DFT results

At the r²SCAN level, the cadmium mercury zinc selenide Cd2Hg3Zn3Se8 [P3m1, No. 156] shows a V/N of 27 Å³ per atom.
According to r²SCAN, α-tin(II) sulfide (-1% biaxial strain in the (100) plane) has a V/N of 25 Å³ per atom. In the lab, unstrained SnS (Pnma) shows a volume of 24.54 Å³/atom (diffraction).
At the TASK level, SnSiO4 [C222_1, No. 20] shows an effective mass of electrons of 0.68 m₀.
At the r²SCAN+SOC level, Zr2InMg [P4/mmm] shows an E_f of -0.2 eV/atom.
At the r²SCAN level, the Mo-Cu-Al compound MoCu3Al2 [P4/mmm, No. 123] shows a ρ_calc of 7.249 g/cc, a mean nearest-neighbour (NN) spacing of 2.546 Å, a lattice parameter a of 2.785 Å, a c of 10.06 Å and a d_avg (Cu site to first-shell neighbours) of 2.706 Å.
According to HSE06, LiTi2Ir3 [P4/mmm] has a V/N of 14 Å³ per atom.
At the HSE06 level, ZrSn2S2Se4 [P3m1, No. 156] (remark: doubtful: it includes the strain energy of another functional's geometry) shows an E_f of -0.8 eV/atom.
According to SCAN, magnesium telluride (MgTe) [F-43m, No. 216] (+2.25% shear strain between [001] and [110]) has a strain energy per atom of 1.034 meV per atom and a shear stress τ of 0.426 GPa.